First-principles data

Within PBE, Sc2RuIn [P4/mmm] is found to have an incompressibility of 92 GPa. Within r2SCAN, CsVWO6 [Imma] is found to have an incompressibility of 140 GPa. Within r2SCAN, MnCoSn [P63/mmc] is found to have an incompressibility of 127 GPa. Within r2SCAN, Ta6CN2 [P-31m] is found to have an incompressibility of 295 GPa. Within r²SCAN+rVV10, Nd2N3 [I-43d] is found to have an incompressibility of 153 GPa. Within r2SCAN, Ti3VCo2B4 [Cmmm] is found to have an incompressibility of 221 GPa. TaWB2 [P63/mmc] was studied in r2SCAN, where its incompressibility equals 256 GPa. Experimentally, Ta0.5W0.5B (alloy, Cmcm) has a bulk modulus of 337 GPa (radial X-ray diffraction in a diamond-anvil cell). Within r2SCAN, ScCoSb [Pnma] is found to have an incompressibility of 108 GPa.